According to DFT (PBEsol), C₂Nb₃W (Cm) has a cell volume per atom of 13 A^3/atom.
According to PET-MAD-S 1.6 (machine-learned potential), B2 LiMg (Pm3̄m) has a cell volume per atom of 20 A^3/atom.
According to DFT (PBEsol), YBiAlN3 (Imm2) (at 4 GPa) has a cell volume per atom of 13 A^3/atom.
According to DFT (PBE), AgF₃Zn (Cmcm) (external pressure of 16 GPa) has a cell volume per atom of 11 A^3/atom. As measured, AgF3Zn (Pm-3m) at ambient pressure has a volume of 11.77 Å³/atom (diffraction).
At the PET-OMat-S (machine-learned potential) level, NbSi₄Ti (F222) shows a cell volume per atom of 14 A^3/atom.
According to SevenNet-l3i5 (machine-learned potential), O₅SnW (Pmn2₁) (external pressure of 3 GPa) has a cell volume per atom of 14 A^3/atom.
At the DFT (PBEsol) level, HfO₄Sn (P4̄m2) (external pressure of 5 GPa) shows a cell volume per atom of 11 A^3/atom.
At the PBE+D3(BJ) level, W4SeS7 (Cm) (-2% biaxial strain in the (100) plane) shows a cell volume per atom of 17 A^3/atom.
According to r2SCAN meta-GGA, zinc-blende GaSb (F-43m) has a cell volume per atom of 29 A^3/atom.
At the r2SCAN meta-GGA level, FeNi₃Si₈ (Cmmm) shows a cell volume per atom of 13 A^3/atom.
According to DFT (PBEsol), LiBi (P4/mmm) has a cell volume per atom of 23 A^3/atom.
According to MACE-MPA-0 (machine-learned potential), Lu₂O₃ (R3̄c) has a cell volume per atom of 14 A^3/atom. Experimentally, Lu2O3 (I213) has a volume of 13.94 Å³/atom (diffraction).
At the PET-MAD-S 1.6+D3(BJ) (machine-learned potential) level, Bi₃SeTe₂ (P3m1) ((0001) plane strained biaxially by -2.4%) shows a cell volume per atom of 33 A^3/atom.
According to DFT (PBEsol), layered perovskite Nb₂O₇Sr₂ (Cmc2₁) ((100) plane strained biaxially by -1.5%) has a cell volume per atom of 13 A^3/atom. Measurements on unstrained Nb2O7Sr2 (Cmc21) find a volume of 13.58 Å³/atom (diffraction).
At the DFT (PBEsol) level, AuCo₂Cu₃Sn₆ (P312) shows a cell volume per atom of 18 A^3/atom.
According to SevenNet-l3i5 (machine-learned potential), GaN₈Sc₆Y (Pm) has a cell volume per atom of 12 A^3/atom.
According to PET-OMat-S (machine-learned potential), CrF3 (R-3c) has a cell volume per atom of 13 A^3/atom.
At the r2SCAN meta-GGA level, SnGeSi2O8 (C2) (+1.6% uniaxial strain along [100]) shows a cell volume per atom of 15 A^3/atom.
At the DFT (PBEsol) level, Cu₂O (R3̄m) (+2.4% [11̄00] uniaxial strain) shows a cell volume per atom of 20 A^3/atom. In experiments on unstrained Cu2O (Pn-3m), the volume is 12.96 Å³/atom (diffraction).
According to PET-OMAD-S (machine-learned potential), GeSi₁₄Sn (P4̄2m) (+1.5% [001] uniaxial strain) has a cell volume per atom of 21 A^3/atom.
At the PET-OMat-S (machine-learned potential) level, AlAsGaP (Cm) shows a cell volume per atom of 22 A^3/atom.
At the r2SCAN+D4 level, CeO₆Th₂ (Immm) (+1.6% [001] uniaxial strain) shows a cell volume per atom of 14 A^3/atom.
According to DFT (PBEsol), HfNbCN (R3m) (+3% biaxial strain in the (0001) plane) has a cell volume per atom of 12 A^3/atom.
According to DFT (PBEsol), HfNbO₆Pb₂ (P4/mmm) ((001) plane strained biaxially by -1.5%) has a cell volume per atom of 13 A^3/atom.
At the DFT (PBEsol) level, AgCo₆Ni (P6̄m2) shows a cell volume per atom of 11 A^3/atom.
According to r2SCAN+D3(BJ)-ATM+SOC, InGaAl2N4 (P-6m2) (at 4 GPa) has a cell volume per atom of 11 A^3/atom.
At the MACE-MPA-0 (machine-learned potential) level, Fe2CoPdNi4 (C2/m) (-1.5% uniaxial strain along [010]) shows a cell volume per atom of 12 A^3/atom.
According to DFT (PBEsol), Hf₅N₆Ti (P2/m) has a cell volume per atom of 11 A^3/atom.
According to DFT (PBEsol), HfN₂W (P6̄m2) has a cell volume per atom of 11 A^3/atom.
According to DFT (PBE), B2 AlCo (Pm3̄m) has a cell volume per atom of 12 A^3/atom.
According to EAM (force field), FeNi (Pm3̄m) has a cell volume per atom of 11 A^3/atom. In the lab, FeNi (P4/mmm) shows a volume of 11.49 Å³/atom (diffraction).
At the EAM (force field) level, Al₁₀MoW (P312) shows a cell volume per atom of 17 A^3/atom.